DFT results

Calculations on Au3Na2CsBr6 (C2/m) with MS-B86bl (remark: doubtful: it includes the strain energy of another functional's geometry) yield an energy of formation of -0.85 eV per atom.

With PET-OMAD-S (machine-learned potential), we obtain for MgSiSb2 (I-42d) an elastic constant C44 of 24.57 GPa, a Poisson's ratio (Hill average) of 0.331, a longitudinal speed of sound in a polycrystal of 4.072 km/s, a transverse speed of sound in a polycrystal of 2.047 km/s and an elastic Debye temperature of 220.4 K.

Calculations on SrPbF6 (R-3) with DD-r2SCANH+SOC yield a calculated band gap of 9.76 eV.

Calculations on ordered Cd0.5Hg0.5S (C2) with r2SCAN meta-GGA yield a lowest optical phonon at the zone centre (negative if imaginary) of 31.67 cm⁻¹.

As measured, MoB (Cmcm) has a = 3.142, b = 8.496, c = 3.072 Å (on the paper's own axes) and a density of 8.4 g/cm³ (β). With r2SCAN meta-GGA, we obtain for β-molybdenum monoboride (Cmcm) a lattice constant a of 3.147 Å, a lattice constant b of 8.493 Å, a lattice constant c of 3.083 Å, a density of 8.606 g/cm³ and a mean distance to the nearest neighbour of 2.081 Å.

With DFT (PBEsol), we obtain for V5Mo (Cmmm) a density of states within about 0.2 eV of the Fermi level of 1.409 states/eV per atom, a Drude plasma energy (mean over directions) of 6.537 eV and a resistivity times mean free path, ρλ (mean over directions) of 5.063 10⁻¹⁶ Ω m².

Calculations on InAl5As3Bi3 (P3m1) with HSE06 hybrid DFT yield a volume of 28.1 Å³ per atom.

Calculations on AlCd2LiSe4 (I-42m) with r2SCAN+D3(BJ) yield an energy of formation of -0.99 eV per atom.

Calculations on Zn3Mg2SSe4 (R3m) (+0.8% isotropic strain within the (10-10) plane) with HSE06 hybrid DFT yield a lowest optical phonon at the zone centre (negative if imaginary) of 37.39 cm⁻¹.

With BEEF-vdW, we obtain for Mo2ReS5Te (Cm) a volume of 20.4 Å³ per atom.

With PET-MAD-S 1.6 (machine-learned potential), we obtain for Mg3CuS3Se (Cm) (remark: without LO-TO splitting) a top optical phonon of 356 cm⁻¹.

Calculations on Li2MgGeTe4 (I-4) with DFT-LDA yield an energy of formation of -0.56 eV per atom.

With r2SCAN meta-GGA, we obtain for HfAu2Cs2Se3S (P1) a density of 6.695 g/cm³, a mean distance to the nearest neighbour of 2.752 Å, a lattice constant a of 6.171 Å, a lattice constant b of 6.182 Å, a lattice constant c of 7.832 Å and a mean distance from the Au site to its 4 nearest neighbours of 2.644 Å.

With DFT (PBEsol), we obtain for PdSrBr6 (R-3) a calculated smallest direct gap of 0.911 eV.

Calculations on Nb4N5 (I4/m) (+0.8% isotropic strain within the (001) plane) with PET-MAD-S 1.6 (machine-learned potential) yield a lowest optical phonon at the zone centre (negative if imaginary) of 112.4 cm⁻¹.

With r2SCAN+D3(BJ), we obtain for IBr (iodine bromide) (P21/c) (remark: doubtful: it relaxed to a cell whose proportions differ from the given one's by over 8%; without LO-TO splitting) a top optical phonon of 224 cm⁻¹.

With GFN1-xTB (tight binding), we obtain for In5NP4 (R3m) an elastic constant C44 of 19.95 GPa, a Poisson's ratio (Hill average) of 0.337, a Vickers hardness (empirical estimate) of 3.631 GPa, a longitudinal speed of sound in a polycrystal of 4.533 km/s, a transverse speed of sound in a polycrystal of 2.246 km/s and an elastic Debye temperature of 257.4 K.

With DFT (PBEsol), we obtain for VMoTi2N4 (P3m1) (using the Cr2MoVN4 cell parameters) a lowest optical phonon at the zone centre (negative if imaginary) of 178.9 cm⁻¹.

With optB88-vdW, we obtain for Al3PdZr2 (R-3m) a density of states within about 0.2 eV of the Fermi level of 1.041 states/eV per atom.

With DFT-LDA, we obtain for Ru2Al (P-3m1) (on the lattice of Cu2Al) a net moment of 0.12 μB per atom.

Calculations on Bi2O2Se (bismuth oxyselenide) (I4/mmm) (at p = 10 GPa) with PET-OMAD-S (machine-learned potential) yield a bulk modulus of 130 GPa.

With DFT (PBEsol), we obtain for Ni2Ta (P6/mmm) an energy of formation of -0.19 eV per atom.

With HSE06 hybrid DFT, we obtain for GaAl3In2As4P2 (Cm) (at p = 3 GPa) a lowest optical phonon at the zone centre (negative if imaginary) of 38.75 cm⁻¹.

Calculations on Sc3WRu4 (P4/mmm) with DFT (PBEsol) yield a density of states within about 0.2 eV of the Fermi level of 0.451 states/eV per atom, a shear modulus (Hill average) of 84.24 GPa, a Young's modulus (Hill average) of 219.1 GPa, an elastic constant C11 of 319.5 GPa, an elastic constant C12 of 129.6 GPa and an elastic constant C13 of 111.8 GPa.

With PBEsol+D3(BJ), we obtain for Li2TeIBr5 (Cm) (under uniaxial strain of +2% in the [100] direction) an energy relative to the unstrained cell of 1.169 meV/atom and a uniaxial stress, positive in tension of 0.741 GPa.

Calculations on HfCu2Ba2Se5 (C2/m) with MACE-MPA-0 (machine-learned potential) yield an elastic Debye temperature of 210.1 K.

Calculations on VNbY2O8 (I-4) with r2SCAN meta-GGA yield a density of 5.122 g/cm³, a mean distance to the nearest neighbour of 1.886 Å, a lattice constant a of 5.130 Å, a lattice constant c of 11.08 Å, a mean distance from Nb to its 4 nearest neighbours of 1.867 Å and a mean distance from V to its 4 nearest neighbours of 1.733 Å.

Calculations on Al2CO (I-42d) with mTASK yield a hole mass (harmonic mean over directions) of 1.268 m_e.

Calculations on CrW3Si2C6 (P3m1) with DFT (PBEsol) yield a net moment of 0.13 μB per atom.

With GFN1-xTB (tight binding), we obtain for Zr3PtSe8 (P-3m1) (at 6 GPa) (remark: doubtful: it relaxed to a cell whose proportions differ from the given one's by over 8%) a lowest optical phonon at the zone centre (negative if imaginary) of 14.35 cm⁻¹.

Calculations on Ag3CrTe4 (P-43m) with HSE06 hybrid DFT yield a density of states within about 0.2 eV of the Fermi level of 0.376 states/eV per atom, a spin polarisation near the Fermi level of 71.29 %, a shear modulus (Hill average) of 2.52 GPa, a Young's modulus (Hill average) of 7.14 GPa, an elastic constant C11 of 22.90 GPa and an elastic constant C12 of 9.50 GPa.

Calculations on CdZn2HgSSe3 (Cm) (-0.75% isotropic strain within the (001) plane) with DFT (PBEsol) (remark: without LO-TO splitting) yield a top optical phonon of 273 cm⁻¹.